CaAlSiO4F [C2/c]
functional: SevenNet-0+D3(BJ) (machine-learned potential)
atomic volume: 11 Å³ per atom
experiment: volume 10.76 Å³/atom (diffraction)

MgSc3C [Pm-3m]
functional: LAK
atomic volume: 20 Å³ per atom

Ca2Ga2In [Immm]
functional: HSEsol
atomic volume: 25 Å³ per atom

AlIn3NP3 [Cm]
functional: PBE0
atomic volume: 21 Å³ per atom

ZnMoN2 [P63/mmc]
functional: DFT (LDA)
atomic volume: 9 Å³ per atom

RbAgZnS2 [C2/c]
functional: PET-OMat-S (machine-learned potential)
atomic volume: 25 Å³ per atom

Sn4PbS2Se3 [Imm2]
functional: PET-OMat-S (machine-learned potential)
atomic volume: 27 Å³ per atom

LiAgSO4 [I-4]
functional: MACE-MPA-0 (machine-learned potential)
atomic volume: 15 Å³ per atom

Zr2As [I4/mmm]
functional: DFT-r2SCAN
atomic volume: 20 Å³ per atom

Cd2AuAg [Fm-3m]
functional: r2SCAN+SOC
atomic volume: 19 Å³ per atom
experiment: volume 18.35 Å³/atom (diffraction)

ordered MgS0.5Te0.5 [R3m], +3% (0001) biaxial strain
functional: AM05
atomic volume: 29 Å³ per atom

NaPtAgGe2 [I-4m2]
functional: SevenNet-0 (machine-learned potential)
atomic volume: 20 Å³ per atom

Cs2Y2MgZnSe6 [Amm2]
functional: PET-OMAD-S (machine-learned potential)
atomic volume: 30 Å³ per atom

IrSF [P3m1]
functional: rVV10
atomic volume: 16 Å³ per atom

Mg3Hg3Se4Te2 [P3m1]
functional: DFT-r2SCAN
atomic volume: 30 Å³ per atom

BaLa2Au [P4mm]
functional: r2SCAN+SOC
atomic volume: 36 Å³ per atom

A15 Mo3Si [Pm-3n]
functional: HSE12s+SOC
atomic volume: 14 Å³ per atom
experiment: volume 14.64 Å³/atom (diffraction)

SiS2 [Cc]
functional: DFT (LDA)
atomic volume: 22 Å³ per atom
experiment: SiS2 (I-42d): volume 21.34 Å³/atom (diffraction)

PtAgCuAl [P42/mmc]
functional: optB88-vdW
atomic volume: 15 Å³ per atom

ZrHfMo [P3m1]
functional: DFT-PBEsol
atomic volume: 19 Å³ per atom

GaAl2PAs2 [P3m1], +2.4% (0001) biaxial strain
functional: ωB97X
atomic volume: 23 Å³ per atom

CaAs2 [P21/m]
functional: SevenNet-0 (machine-learned potential)
remark: doubtful: it relaxed to a cell whose proportions differ from the given one's by over 8%
atomic volume: 24 Å³ per atom

Ag2CdPbS2Se2 [Fmm2]
functional: DFT-PBEsol
atomic volume: 26 Å³ per atom

In4SnPb3 [C222]
functional: DFT-r2SCAN
atomic volume: 29 Å³ per atom

Nb2Pd3 [Immm], +3% axial strain in the [010] direction
functional: DFT-PBEsol
atomic volume: 16 Å³ per atom

Mo2ZnC [P-6m2]
functional: DFT-r2SCAN
atomic volume: 13 Å³ per atom

Sc4S [R-3m]
functional: HISS
atomic volume: 23 Å³ per atom

Mg3Y6Al2In [Immm]
functional: MS0
atomic volume: 25 Å³ per atom

cubic antiperovskite Mn3InN
functional: DFT (LDA)
atomic volume: 11 Å³ per atom

Cd2ZnSe3 [I-4m2], under 3 GPa
functional: Stillinger-Weber (force field)
atomic volume: 25 Å³ per atom

Sc2SiTe [R-3m], +1% biaxial strain in the (10-10) plane
functional: PET-OMat-S (machine-learned potential)
atomic volume: 23 Å³ per atom

B3PAsSb [P3m1]
functional: MACE-MPA-0 (machine-learned potential)
atomic volume: 15 Å³ per atom